| Formula | Symmetry | System | Method | Remark | Result | expt. |
|---|---|---|---|---|---|---|
| AsI3 | R-3 | - | rev-vdW-DF2 | - | volume 36.9 Å³ per atom | volume 40.19 Å³/atom (diffraction) |
| tetragonal Cs2TlScF6 | I4/m | gap: HSE06, wavelength: 589, thickness: 500 | an independent-particle absorption spectrum (r2SCAN, shifted to HSE06's gap) | - | Abbe number 46.7 | - |
| rhombohedral MoCl3 | R32 | - | r2SCAN+U+rVV10 | - | density 3.54 g/cm³; energy above competing phases 44 meV/atom | MoCl3 (phase not stated): density 3.74 g/cm³ |
| rhombohedral Cu4Hf3O8 | R-3m | - | PBE | - | energy of formation -2.08 eV per atom | - |
| tetragonal MgIr2Ga4 | P4/mmm | - | r²SCAN | - | calculated band gap 0.00 eV | - |
| tetragonal Y5Pt2Bi | I4/mcm | - | r²SCAN | - | density 8.26 g/cm³; energy above competing phases 5 meV/atom; cohesive energy 5.31 eV/atom; states at Fermi level 0.80 per eV per atom | - |
| rhombohedral ordered K0.5Na0.5NO3 | R3m | - | r2SCANh | - | calculated band gap 4.46 eV | - |
| tetragonal YNi2As3 | I4/mmm | - | r²SCAN | - | volume 18.2 Å³ per atom | - |
| trigonal La3Al2 | P-3m1 | - | r²SCAN | - | density 5.02 g/cm³; cohesive energy 4.01 eV/atom; states at Fermi level 1.211 per eV per atom | - |
| tetragonal CaSnSe2 | P4/mmm | - | HSE06 | - | calculated band gap 0.00 eV | - |
| orthorhombic AgFe2VO6 | Fdd2 | - | PBE | - | largest atomic moment 3.22 μB; magnetisation 0.00 T; lead of parallel spins over the best other order -415 meV per magnetic atom | - |
| orthorhombic CoGeN2 | Pna2_1 | - | r²SCAN | - | largest atomic moment 2.26 μB; magnetisation 0.00 T; lead of parallel spins over the best other order -113 meV per magnetic atom | - |
| monoclinic Hg2OCl | C2/c | - | PBE | - | net moment 0.00 μB per atom | - |
| ZrIr | Cmcm | - | PBE | - | bulk modulus 188 GPa | - |
| orthorhombic ordered RbIn0.5Ga0.5H2 | Amm2 | - | r²SCAN | - | volume 21.9 Å³ per atom | - |
| BaTeO3 | P213 | - | PBE | - | energy of formation -1.90 eV per atom | - |
| orthorhombic Pb3IF5 | Cmcm | - | PBE | - | density 7.49 g/cm³; energy above competing phases 50 meV/atom; cohesive energy 3.81 eV/atom | - |
| monoclinic Ca2P2S6 | P2_1/c | - | r2SCAN+rVV10 | - | bulk modulus 41 GPa | - |
| orthorhombic ZrTi2N3I3 | Pmmn | - | PBE | - | density 4.51 g/cm³; energy above competing phases 42 meV/atom; cohesive energy 5.29 eV/atom | - |
| orthorhombic RbEuF3 | Pnma | - | PBE | - | energy of formation -3.30 eV per atom | - |
| trigonal SrMg2P2 | P-3m1 | - | r2SCANh | - | volume 23.1 Å³ per atom | - |
| monoclinic CrPSe3 | C2/m | - | r²SCAN | - | largest atomic moment 3.53 μB; magnetisation 0.00 T; size of the spin polarisation at Fermi level 0.0 %; lead of parallel spins over the best other order -22 meV per magnetic atom | - |
| rhombohedral NaAlS2 | R-3m | - | PBEsol, quasi-harmonic to first order | - | mean linear thermal expansion at 300 K by PBEsol 16.5 10⁻⁶/K; mean Grüneisen parameter at 300 K by PBEsol 1.43; thermal pressure coefficient at 300 K by PBEsol 2.97 MPa/K; thermal expansion along a at 300 K by PBEsol 13.5 10⁻⁶/K; thermal expansion along b at 300 K by PBEsol 13.5 10⁻⁶/K; thermal expansion along c at 300 K by PBEsol 22.5 10⁻⁶/K | - |
| Ac2MnReO6 | Fm-3m | - | r2SCAN+U | - | largest atomic moment 4.08 μB; magnetisation 0.17 T; lead of parallel spins over the best other order -101 meV per magnetic atom | - |
| monoclinic KNdRu4P4 | C2/m | - | r²SCAN | - | volume 17.9 Å³ per atom | - |
| W3Si4N9 | P3m1 | - | PBE | - | energy of formation -0.77 eV per atom | - |
| tetragonal CsMnTe2 | I-4m2 | - | HSE06 | - | energy of formation -0.73 eV per atom | - |
| rock-salt KBr | Fm-3m | - | HSE06 with spin-orbit coupling | - | band gap with spin-orbit coupling in HSE06 5.50 eV; split-off energy of the valence edge in HSE06 0.529 eV; spin splitting at the valence edge in HSE06 0.000 meV; Rashba coefficient of the valence edge in HSE06 0.00 eV Å; spin splitting at the conduction edge in HSE06 0.000 meV; Rashba coefficient of the conduction edge in HSE06 0.00 eV Å | band gap 7.6 eV |
| orthorhombic Se2S10 | Pnnm | - | r2SCAN+rVV10 | the crystal is unstable | energy given off on taking up O2 3.23 eV per molecule | - |
| monoclinic Cs2KCu3F12 | C2/m | - | r²SCAN | - | volume 15.7 Å³ per atom | - |
| RbRu2As2 | I4/mmm | - | r²SCAN | - | density 6.37 g/cm³; cohesive energy 4.30 eV/atom; states at Fermi level 0.51 per eV per atom | - |
| trigonal Fr2MnTeO6 | P-3m1 | - | r2SCAN+U | - | net moment 0.00 μB per atom | - |